{"compound": "intermetallic PtCu4Al2", "space_group": "#160", "system": "[0001] axis strained uniaxially by +0.8%", "method": "DFT (PBE)", "volume [Å³ per atom]": 14}
{"compound": "intermetallic PbAl", "space_group": "#166", "method": "DFT (PBEsol)", "volume [Å³ per atom]": 24}
{"compound": "manganese titanium oxide (MnTi2O4)", "space_group": "#227", "system": "[110] axis strained uniaxially by +1.5%", "method": "DFT (PBEsol)", "volume [Å³ per atom]": 11}
{"compound": "intermetallic CoNi2Cu", "space_group": "#160", "system": "[11-20] axis strained uniaxially by -2.4%", "method": "EAM (force field)", "volume [Å³ per atom]": 11}
{"compound": "magnesium zinc oxide (Mg5ZnO6)", "space_group": "#12", "method": "SevenNet-0 (machine-learned potential)", "volume [Å³ per atom]": 10}
{"compound": "intermetallic Fe3Co10Ni", "space_group": "#156", "method": "EAM (force field)", "volume [Å³ per atom]": 11}
{"compound": "SbOF", "space_group": "Pna21", "method": "PBE+D3(BJ)", "remark": "doubtful", "volume [Å³ per atom]": 17, "observed": "SbOF (Pnma): volume 16.62 Å³/atom (diffraction)"}
{"compound": "ordered MgS0.875Se0.125", "space_group": "#156", "method": "PW91", "volume [Å³ per atom]": 24}
{"compound": "ordered Hg0.125Cd0.875S0.75Te0.25", "space_group": "#156", "system": "+1% (0001) biaxial strain", "method": "Stillinger-Weber (force field)", "volume [Å³ per atom]": 27}
{"compound": "Co7Si4", "space_group": "P-6m2", "system": "spins alternating (11-20) planes", "method": "DFT (PBE)", "volume [Å³ per atom]": 11}
{"compound": "intermetallic LiAgIn2", "space_group": "#216", "method": "PET-MAD-S 1.6 (machine-learned potential)", "volume [Å³ per atom]": 20}
{"compound": "intermetallic RuPtRh2Al8", "space_group": "#12", "method": "PET-OMat-S (machine-learned potential)", "volume [Å³ per atom]": 17}
{"compound": "intermetallic RuPtPdNi", "space_group": "#47", "method": "DFT (PBE)", "volume [Å³ per atom]": 14}
{"compound": "ordered AlP0.5As0.5", "space_group": "#115", "method": "PET-MAD-S 1.6 (machine-learned potential)", "volume [Å³ per atom]": 22}
{"compound": "intermetallic YScPb", "space_group": "#139", "method": "DFT (PBE)", "volume [Å³ per atom]": 28}
{"compound": "niobium zirconium chromium nitride (NbZrCrN3)", "space_group": "#107", "system": "-1% (001) biaxial strain", "method": "DFT (PBE)", "volume [Å³ per atom]": 11}